DFT results

compound & space group & system & functional & remark & result & lab value \\
\hline
C6H18Cl4P2Si & P21/c & at 0.5 GPa & RS-DDH & - & computed direct band gap 7.127 eV & - \\
C6FI2N3O6 & C2 & +1% uniaxial strain along [001] & HSE06+D3 & - & computed direct band gap 3.231 eV; ΔE vs. the undeformed cell 0.036 meV per atom; stress along the uniaxial loading direction (positive for tension) 0.061 GPa & - \\
trigonal Cd$_2$SeTe & P3m1 & - & HSE06 hybrid DFT & - & computed direct band gap 1.040 eV & - \\
rhombohedral Cd$_2$Li$_2$PSb & R3m & - & HSE06 hybrid DFT & - & computed direct band gap 0.449 eV & - \\
tetragonal Al$_2$ScGaN$_4$ & I-4m2 & - & M11 & - & computed direct band gap 8.654 eV & - \\
Al4SnSb2Se & I-42m & - & HSE12s & - & computed direct band gap 1.518 eV; hole effective mass (harmonic mean over directions) 0.297 m₀ & - \\
tetragonal Na$_2$H$_4$ScO$_4$Cl & P4/nmm & lattice fixed to that of Na$_2$H$_4$AlO$_4$Cl & AM05 & - & computed direct band gap 4.873 eV & - \\
monoclinic Li$_2$GeO$_3$ & Cc & - & GGA-PBEsol & - & computed direct band gap 3.501 eV & Li2GeO3 (Cmc21): optical gap 6.0 eV \\
Ga2GeO5 & Pnnm & - & optPBE-vdW & - & computed direct band gap 2.571 eV & - \\
rhombohedral BiTlF$_6$ & R-3 & - & HSE06 hybrid DFT & - & computed direct band gap 3.012 eV; hole effective mass (harmonic mean over directions) 3.168 m₀ & - \\
rhombohedral WY$_6$S$_{12}$ & R-3 & -2.4% equibiaxial strain in (0001) & r²SCAN0 & - & computed direct band gap 2.288 eV & - \\
rhombohedral Bi$_2$SbGaS$_6$ & R3m & - & HSE06+D3(BJ) & - & computed direct band gap 1.145 eV & - \\
rhombohedral SnHgPb$_2$S$_4$ & R-3m & - & DFT-LDA & doubtful: the gap is so narrow that the bands may be crossed or inverted & computed direct band gap 0.128 eV & - \\
trigonal Hg$_5$Pb$_3$S$_8$ & P3m1 & - & HSE06 hybrid DFT & - & computed direct band gap 0.912 eV & - \\
monoclinic B$_2$SbAs & Cm & +1% uniaxial strain parallel to [100] & r2SCAN meta-GGA & - & computed direct band gap 0.717 eV & - \\
monoclinic MnHfO$_4$ & P2$_1$/c & - & r²SCANh & - & computed direct band gap 2.089 eV; highest spin magnetic moment among all atomic sites 2.885 μ_B & - \\